Computed values

As measured, ZnO (P63mc) has a Young's modulus of 127 GPa. As measured, ZnO (zincite, P63mc) has a shear modulus of 46.3 GPa (single crystal, 298 K, constant electric field). According to LDA, cubic ZnO (zinc monoxide) (#216) has a shear modulus (Hill average) of 39.69 GPa, a Young's modulus (Hill average) of 109.9 GPa, an elastic constant C11 of 183.8 GPa, an elastic constant C12 of 145.6 GPa and an elastic constant C44 of 64.38 GPa.
Experiment gives GaN (Fm-3m) a bulk modulus of 208 GPa (NaCl type, high-pressure phase, equation-of-state fit, high-pressure X-ray diffraction). At the r²SCAN level, rock-salt gallium mononitride shows a bulk modulus of 246 GPa.
According to LAK, monoclinic SiGeP2O (#4) (+1.5% biaxial strain in the (010) plane, other dimensions held) has an electron effective mass of 0.47 electron masses.
Measurements on unstrained Cu2O (cuprite, Pn-3m) find a band gap of 2.1 eV. At the HSE level, Cu2O (Pn-3m) (+2.4% biaxial strain in the (110) plane, other dimensions held) shows a calculated smallest direct gap of 1.801 eV.
According to GGA-PBEsol, orthorhombic Ga8PAs6Sb (#25) has a volume of 23.0 Å³ per atom.
According to GGA-PBE, rhombohedral VMoC2 (#166) (remark: doubtful: it includes the strain energy of another functional's geometry) has a formation energy of -0.23 eV per atom.
According to LDA (VWN), hexagonal MoSeTe (#187) (+2% biaxial strain in the (0001) plane) has a calculated smallest direct gap of 0.498 eV.
According to MACE-MPA-0 (machine-learned potential), tetragonal Rb2Ca2AsSb (#99) (+0.5% biaxial strain in the (001) plane) has a volume of 37.6 Å³ per atom.
According to GFN1-xTB (tight binding), tetragonal Al4NPAs2 (#111) has a lowest optical phonon at the zone centre (negative if imaginary) of 74.46 cm⁻¹.
At the MACE-MPA-0+D3(BJ) (machine-learned potential) level, monoclinic GaAlAs2 (#8) (+1.6% uniaxial strain along [100], other dimensions held) shows an energy relative to the unstrained cell of 2.605 meV/atom and a uniaxial stress, positive in tension of 2.259 GPa.
According to PET-OMAD-S (machine-learned potential), hexagonal close-packed columbium (remark: without LO-TO splitting) has a highest zone-center phonon of 202 cm⁻¹.
Measurements on unstrained AgInS2 (chalcopyrite, I-42d) find a band gap of 1.9 eV (direct, at unspecified low temperature, electroreflectance). At the optB86b-vdW level, tetragonal silver indium disulfide (-3% biaxial strain in the (110) plane) shows a calculated smallest direct gap of 0.389 eV.
As measured, unstrained Bi2S3 (orthorhombic, Pnma) has a band gap of 1.3 eV. According to PBEsol+D3(BJ), rhombohedral Bi2S3 (bismuth sulphide) (#166) (on the lattice of Bi2Se3) has a calculated band gap of 0.51 eV.
According to rVV10, trigonal TiMoS2Se2 (#156) (remark: doubtful) has a density of states within about 0.2 eV of the Fermi level of 0.194 states/eV per atom.
According to rev-vdW-DF2, trigonal ScGe2SbTe5 (#156) (-0.5% biaxial strain in the (10-10) plane) has a calculated band gap of 0.36 eV.
At the GGA-PBEsol level, trigonal Mn2NiS2Se (#156) (-2% biaxial strain in the (11-20) plane) shows a magnetic moment of 1.21 μB per atom.
At the r²SCAN level, a 2D sheet of SrO (strontium monoxide) shows an ionization energy of 3.40 eV.
Measurements on NaO (P-62m) find a volume of 12.48 Å³/atom (diffraction). At the SevenNet-l3i5 (machine-learned potential) level, tetragonal NaO (disodium peroxide) (#131) shows a volume of 17.9 Å³ per atom.
According to GGA-PBEsol, hexagonal CuMg4As3 (#187) (at 6 GPa) has a change in volume of -12.96 %.
According to revTPSS, Al2PAs (P-4m2) has a hole mass (harmonic mean over directions) of 0.311 m_e.
At the r²SCAN level, orthorhombic CuInSnO4 (#26) (at 2.5 GPa) shows a longest distance from Cu to its first shell of neighbours of 2.256 Å and a change in volume of -1.916 %.
According to r2SCAN+rVV10, trigonal InPO4 (indium orthophosphate) (#152) (+3% shear strain between [1-100] and [11-20]) has a calculated smallest direct gap of 3.827 eV.
When unstrained MgTe (wurtzite, P63mc) is measured, a = 4.53, c = 7.35 Å and the density is 3.86 g/cm³ (calculated density). According to GGA-PBE, wurtzite magnesium telluride (+2% biaxial strain in the (0001) plane) has a lattice constant a of 4.699 Å, a lattice constant c of 7.375 Å, a density of 3.577 g/cm³, a mean distance to the nearest neighbour of 2.827 Å, a shortest distance from Mg to its first shell of neighbours of 2.827 Å and a longest distance from Mg to its first shell of neighbours of 2.846 Å.
At the SevenNet-l3i5 (machine-learned potential) level, tetragonal FeCoCdPb (#99) shows an elastic constant C44 of 19.13 GPa and a Poisson's ratio (Hill average) of 0.409.